DFT results

AM05 run on RbOs2O6 [Fd-3m] finished: cell volume per atom = 14.4 Å³ per atom; vs experiment: volume 14.34 Å³/atom (2 K, diffraction)
optB86b-vdW run on monoclinic TaNi3 finished: cell volume per atom = 12.1 Å³ per atom; vs experiment: TaNi3 (Pmmn): volume 12.34 Å³/atom (diffraction)
HSEsol run on disodium tungstate [Fd-3m] finished: cell volume per atom = 13.3 Å³ per atom; vs experiment: volume 13.59 Å³/atom (298 K, diffraction)
HSE06 hybrid DFT run on chalcopyrite AgAlS2 [I-42d] finished: cell volume per atom = 21.4 Å³ per atom; vs experiment: volume 20.80 Å³/atom (diffraction)
GGA-PBEsol run on trimanganese tetraoxide [I4_1/amd] finished: cell volume per atom = 10.7 Å³ per atom; vs experiment: volume 11.25 Å³/atom (295 K, diffraction)
PBE+D3 run on rhombohedral antimony triiodide finished: cell volume per atom = 40.4 Å³ per atom; vs experiment: volume 42.20 Å³/atom (diffraction)
revPBE+D3 run on RbPb2Cl5 [P2_1/c] finished: cell volume per atom = 28.4 Å³ per atom
MS2 run on CdSc2S4 [Fd-3m] finished: cell volume per atom = 22.3 Å³ per atom
r2SCAN meta-GGA run on Heusler Co2MnSi finished: cell volume per atom = 10.9 Å³ per atom; vs experiment: volume 11.09 Å³/atom (diffraction)
optB86b-vdW run on δ-Y2S3 [P21/m] finished: cell volume per atom = 23.5 Å³ per atom; vs experiment: volume 23.57 Å³/atom (293 K, diffraction)
GGA-PBEsol run on tolbachite (cupric chloride) finished: cell volume per atom = 22.3 Å³ per atom; vs experiment: volume 21.92 Å³/atom (diffraction)
r2SCAN meta-GGA run on monoclinic digallium triselenide finished: cell volume per atom = 25.2 Å³ per atom; vs experiment: volume 24.56 Å³/atom (diffraction)
r2SCANh run on B2 MgAg [Pm-3m] finished: cell volume per atom = 18.0 Å³ per atom; vs experiment: volume 18.16 Å³/atom (diffraction)
optB88-vdW run on Co3Al2Si3O12 [Ia-3d] finished: cell volume per atom = 9.5 Å³ per atom; vs experiment: volume 9.41 Å³/atom (diffraction)
AM05 run on Hf2Au [I4/mmm] finished: cell volume per atom = 19.8 Å³ per atom; vs experiment: volume 20.19 Å³/atom (diffraction)
r2SCANh run on cobalt antimonate [P4_2/mnm] finished: cell volume per atom = 11.2 Å³ per atom; vs experiment: volume 11.14 Å³/atom (diffraction)